Q: What does M06-SX give for Ba2BiO6Sb (C2/m) (+3% strain along the [100] axis, no transverse cell relaxation)?
A: The theoretical electronic band gap is 3.07 eV.

Q: What does vdW-DF3-opt2 give for Mg2SeTe3Zn2 (Cm)?
A: The volume is 29.4 Å3/atom.

Q: What does PET-OMAD-S+D3(BJ) (machine-learned potential) give for Rb2TeS2 (Cmc21)?
A: The min. optical phonon freq. at Γ (imag. as negative) is 55.40 1/cm.

Task: estimate the LDA result for AuZr (Pmma).
Answer: electronic density of states near the Fermi level (within about 0.2 eV) 1.011 states/eV per atom and average electron speed at the Fermi level 3.506 10⁵ m/s

Task: estimate the r2SCAN result for Ta2Ga (I4/mmm).
Answer: ab-plane ρ × λ 13.35 10⁻¹⁶ Ω m² and (ρλ)_c 10.13 10⁻¹⁶ Ω m²

Task: estimate the PBEsol result for Nb2O6Pb (C2/m).
Answer: electron band mass 0.94 m_0

Task: estimate the optB88-vdW result for CsCl-type LaIn (Pm-3m).
Answer: electronic density of states near the Fermi level (within about 0.2 eV) 0.618 states/eV per atom and average electron speed at the Fermi level 3.390 10⁵ m/s

Task: estimate the SevenNet-0 (machine-learned potential) result for Ag4ScY (C2/m) (biaxially strained by +1.5% in the (010) plane, cell otherwise fixed).
Answer: E_strain 4.456 meV/atom and mean in-plane stress σ∥ (positive = tensile) 2.214 GPa

Task: estimate the MS2 result for AsNTi2 (P63/mmc).
Answer: volume 12.7 Å3/atom

Task: estimate the HSE06 result for Li2SiSe3 (Imm2) (on the lattice of Li2GeSe3).
Answer: theoretical minimum direct band gap 1.737 eV

Task: estimate the MS-PBEl result for C54 Ge2Ti (ε_biax = -1% in the (001) plane).
Answer: volume 15.6 Å3/atom
When unstrained Ge2Ti (Fddd) is measured, the volume is 15.97 Å³/atom (diffraction).

Task: estimate the HLE17 result for Ca2I6Mn (P-31m) (remark: doubtful).
Answer: hole effective mass (harmonic mean over directions) 1.520 m_0